Calculated properties

Calculations on GaAlN2 (P3m1) (+1% biaxial strain in the (0001) plane) with GLLB-SC yield a hole effective mass m_h* harmonically averaged over directions of 0.598 mₑ. Calculations on TaSbO5 (I4mm) (at a pressure of 6 GPa) with PBEsol yield a ΔV/V_0 of -4.586 %. As measured, LuTaO4 (P2/c) has a volume of 11.92 Å³/atom (diffraction). Calculations on LuTaO4 (P-4m2) with PBEsol yield an average volume per atom of 11.0 A^3/atom. With PBEsol, we obtain for Ba2LaTaO6 (R-3) (+2% biaxial strain in the (0001) plane) a lattice strain perpendicular to the (0001) planes of -1.794 %. With PBE, we obtain for Mg2Bi (Fm-3m) an average volume per atom of 30.3 A^3/atom. Calculations on TaNb2AsO10 (Pm) (at a pressure of 8 GPa) with PBEsol yield an average volume per atom of 12.7 A^3/atom. When Au (Fm-3m) is measured, the C44 is 42 GPa (fcc). With PBE, we obtain for gold an elastic tensor component C44 of 26.05 GPa. Measurements on BP (F-43m) find a band gap of 2.0 eV (300 K). Calculations on zinc-blende BP (F-43m) with PBE0 yield a computed bandgap energy of 2.69 eV. With r²SCAN+rVV10, we obtain for Hf2CoNi3Si4 (C222) (remark: doubtful: it includes the strain energy of another functional's geometry) a formation energy per atom of -0.77 eV atom⁻¹. Calculations on HoOs2Sn2 (I4/mmm) (at 1 GPa) with PBEsol yield a net magnetic moment μ of 0.72 Bohr magnetons per atom. With SevenNet-0 (machine-learned potential), we obtain for a sheet of BSb (-1% biaxial strain in its plane) (remark: without LO-TO splitting) a top zone-centre optical mode of 499 cm^-1. With r²SCAN, we obtain for a sheet of VCrCl6 a work function φ of 6.23 eV. Calculations on NaCrSSe (R3m) with PBE+U yield a net magnetic moment μ of 0.75 Bohr magnetons per atom. Calculations on Hf3S5Se (P3m1) with optB88-vdW (remark: doubtful: it includes the strain energy of another functional's geometry) yield a formation energy per atom of -1.77 eV atom⁻¹. Calculations on a nanosheet of HfSn3Se8 (strained +1% along both in-plane axes) with PBEsol yield an electron affinity (EA) of 5.90 eV. Calculations on a nanosheet of Bi5SbTe9 (strained -1% along both in-plane axes) with PBEsol yield an ionization energy of 5.20 eV. Calculations on Hf2Ag (I4/mmm) (at a pressure of 1.5 GPa) with rev-vdW-DF2 yield a lowest zone-center optical phonon frequency (negative if imaginary) of 110.2 cm^-1. Calculations on SnHgS2 (P-4m2) with PET-OMat-S (machine-learned potential) (remark: without LO-TO splitting) yield a top zone-centre optical mode of 208 cm^-1. Calculations on ordered Hf0.5Zr0.5Se2 (P-4m2) with PBEsol (remark: doubtful: the gap is so narrow that the bands may be crossed or inverted) yield a computed smallest direct gap of 0.195 eV. Calculations on 4H-silicon carbide (under biaxial strain of -1.5% in the (0001) plane) with PBE yield a strain energy of 8.948 meV/atom and an average in-plane stress (σ_xx + σ_yy)/2 (tensile > 0) of -9.288 GPa. Calculations on a nanosheet of ordered In0.5Ga0.5Se with GLLB-SC yield a conduction-band effective mass of 0.20 mₑ. With r²SCAN+rVV10, we obtain for SnSiO4 (Cmmm) (+3% biaxial strain in the (010) plane, other dimensions held) a computed smallest direct gap of 1.776 eV. Calculations on Ga4Al2SbPAs4 (C2) (under biaxial strain of +1% in the (001) plane) with LDA yield a hole effective mass m_h* harmonically averaged over directions of 0.090 mₑ. Calculations on Mg3Ag4In (R-3m) (+1% biaxial strain in the (0001) plane) with PBE yield a D(E) averaged from about 0.2 eV below to about 0.2 eV above E_F of 0.255 states/eV per atom. With PBEsol, we obtain for Mg2PtPb (P63/mmc) (at 2 GPa) a D(E) averaged from about 0.2 eV below to about 0.2 eV above E_F of 0.186 states/eV per atom. In the lab, ZnGa2S4 (phase not stated) shows a density of 3.8 g/cm³ (defect chalcopyrite structure uncertain). With PBEsol, we obtain for zinc thiogallate (P1) a density of 3.842 g/cm3, a unit-cell parameter a of 6.434 Å, a cell length b of 6.434 Å and a c lattice constant of 7.395 Å. Calculations on Ca2CuFeO4 (P4/mmm) (under biaxial strain of +1.2% in the (001) plane) with PBE+rVV10L yield an average volume per atom of 12.3 A^3/atom. With GFN1-xTB (tight binding), we obtain for Ti3SeS2 (P-6m2) (-0.5% uniaxial strain along [0001]) a D(E) averaged from about 0.2 eV below to about 0.2 eV above E_F of 2.583 states/eV per atom, a strain energy of 0.582 meV/atom and a tension-positive uniaxial stress of -0.620 GPa. Calculations on a nanosheet of hafnium disulfide (+2% uniaxial strain along the shortest lattice vector) with HSEsol yield an electron affinity (EA) of 4.93 eV. With rev-vdW-DF2, we obtain for GaSBr (Pmmn) (on the lattice of CrSBr) a conduction-band effective mass of 0.63 mₑ. Calculations on Pb3SnZr2O9 (Cmmm) (at a pressure of 12 GPa) with PBEsol (remark: doubtful) yield a conduction-band effective mass of 0.28 mₑ. Calculations on MgMnSe2 (Cm) with PBE yield a highest spin magnetic moment among all atomic sites of 4.347 μB.